Formula; Space group; Case; Method; Result; lab value
cubic perovskite CaZrO3; -; optimized from a Cmmm geometry; r2SCAN; calculated band gap 3.84 eV; -
tetragonal CaMn2Pb2; I4/mmm, no. 139; magnetic moments reversed on every other (100) plane; PBE; "density 7.564 g/cm³; mean distance to the nearest neighbour 2.904 Å"; -
orthorhombic Cu2SeSO8; Amm2, no. 38; -3% isotropic strain within the (001) plane; PBEsol; "lattice constant a 6.285 Å; lattice constant b 5.223 Å; lattice constant c 8.091 Å; density 4.578 g/cm³; mean distance to the nearest neighbour 1.640 Å; shortest distance from Se to its first shell of neighbours 1.649 Å"; -
tetragonal K2MgF4; I4/mmm, no. 139; -; PBE+D3(BJ); volume 15.0 Å³/atom; -
18H-SiC; P3m1, no. 156; -; PBE; calculated smallest direct gap 3.129 eV; SiC (3C, F-43m): smallest direct gap 5.8 eV (X5v-X1c critical point transition, assigned with band calculation, reflectivity)
rhombohedral Zn2SnGeO6; R3, no. 146; -; HSE06@PBE; calculated band gap 3.25 eV; -
cubic RhSb3; Im-3, no. 204; +2.4% isotropic strain within the (001) plane; LDA; "density 7.715 g/cm³; mean distance to the nearest neighbour 2.615 Å; shortest distance from Sb to its first shell of neighbours 2.592 Å; longest distance from Sb to its first shell of neighbours 3.016 Å; strain normal to the (001) plane -1.278 %"; unstrained RhSb3 (skutterudite, Im-3): density 7.9 g/cm³ (298 K, X-ray density)
α-AlPO4; -; at 15 GPa; PBE; volume 10.4 Å³/atom; AlPO4 (P3121) at ambient pressure: volume 12.86 Å³/atom (diffraction)
orthorhombic TaMo; Cmmm, no. 65; under +3.6% shear between [100] and [010]; LAK; "density of states within about 0.2 eV of the Fermi level 0.741 states/eV per atom; mean Fermi velocity 6.276 10⁵ m/s; energy relative to the unstrained cell 2.118 meV/atom; shear stress 1.215 GPa"; -
hexagonal WMo3N4; P-6m2, no. 187; +3% isotropic strain within the (0001) plane; PBE; "density of states within about 0.2 eV of the Fermi level 0.417 states/eV per atom; energy relative to the unstrained cell 37.03 meV/atom; mean in-plane stress, positive in tension 18.44 GPa"; -
rhombohedral CoNiCu2; R-3m, no. 166; -; LAK; net magnetic moment 0.63 μB/atom; -
SnSiO4; F-43m; -; HSE06@PBE; calculated band gap 4.69 eV; -
fcc Co; -; +0.5% isotropic strain within the (110) plane; PBEsol; net magnetic moment 1.67 μB/atom; unstrained Co (close-packed cubic, Fm-3m): saturation moment per atom 1.7 μB
tetragonal K2Ca2AsBi; P4mm, no. 99; -; PBE; lowest optical phonon at the zone centre (negative if imaginary) 40.01 cm⁻¹; -
tetragonal Ga2MoO6; P4_2/mnm, no. 136; -; PBE; elastic Debye temperature 595.7 K; -
monoclinic Ga4Al4N7As; Pm, no. 6; at 3 GPa; PBE; "longest distance from As to its first shell of neighbours 2.310 Å; change in volume -1.922 %"; -